First-principles data

Within rigid-ion Morse (force field), SnSiO₄ (Cmmm) (-0.5% uniaxial strain parallel to [100]) is found to have a volume of 10.1 Å³/atom.

Within GGA-PBE, LaBiSc2O6 (P-3m1) is found to have a density of 5.853 g/cm³, a mean distance to the nearest neighbour of 2.146 Å, a lattice constant a of 3.712 Å, a lattice constant c of 12.69 Å and a mean distance from the Sc site to its 2 nearest neighbours of 2.065 Å.

Al₁₂Nb (Im-3) was studied in PET-OMat-S (machine-learned potential), where its lowest optical phonon at the zone centre (negative if imaginary) equals 125.0 cm⁻¹.

Within rev-vdW-DF2, Bi₂Ru (Pnnm) is found to have a lowest optical phonon at the zone centre (negative if imaginary) of 59.56 cm⁻¹.

IrPt₅Ge₂Si (Pm) was studied in MACE-MPA-0 (machine-learned potential), where its volume equals 15.4 Å³/atom.

NaLiAu2 (P4/mmm) (at 2 GPa) was studied in PW91, where its density of states within about 0.2 eV of the Fermi level equals 0.270 states/eV per atom.

Within r²SCAN, tetragonal VPbO₃ is found to have a volume of 13.7 Å³/atom. In the lab, it shows a volume of 13.45 Å³/atom (90 K, diffraction).

SnGe5N8 (F-43m) was studied in PET-MAD-S 1.6 (machine-learned potential), where its Vickers hardness (empirical estimate) equals 21.31 GPa, its longitudinal speed of sound in a polycrystal equals 7.798 km/s, its transverse speed of sound in a polycrystal equals 4.574 km/s and its elastic Debye temperature equals 690.7 K.

HfSSe (C2/m) (+3.6% [010]/[100] shear strain) was studied in r²SCAN+rVV10, where its calculated smallest direct gap equals 0.906 eV.

Within LAK, RuFe (Cmmm) is found to have a density of states within about 0.2 eV of the Fermi level of 0.567 states/eV per atom, a mean Fermi velocity of 5.076 10⁵ m/s, a spin polarisation near the Fermi level of 18.59 % and a largest spin moment on one atom of 3.160 μB.

Within DFT-LDA, VCaSrO₄ (I4mm) is found to have a volume of 11.9 Å³/atom.

Within GGA-PBE, HgZnS₂ (P-4m2) (+1.5% uniaxial strain parallel to [100]) is found to have an energy relative to the unstrained cell of 0.904 meV/atom and a uniaxial stress, positive in tension of 0.763 GPa.

MoWSSe₃ (Cm) (+5.4% [010]/[100] shear strain) was studied in r²SCAN+rVV10 (remark: doubtful: the k-points may have missed a band edge, or a crossing of bands), where its calculated smallest direct gap equals 1.409 eV.

Within DFT-LDA, RhCu2Al6 (I4/mmm) (at 3 GPa) is found to have a lattice constant a of 4.008 Å, a lattice constant c of 17.08 Å, a density of 4.744 g/cm³ and a mean distance to the nearest neighbour of 2.452 Å.

NiRuGeSi (Pm) (biaxially strained by -2% in the (001) plane) was studied in GGA-PBE, where its energy relative to the unstrained cell equals 10.85 meV/atom and its mean in-plane stress, positive in tension equals -6.352 GPa.

Within GGA-PBE, B1 ZrN (remark: without LO-TO splitting) is found to have a highest zone-center phonon of 475 cm-1.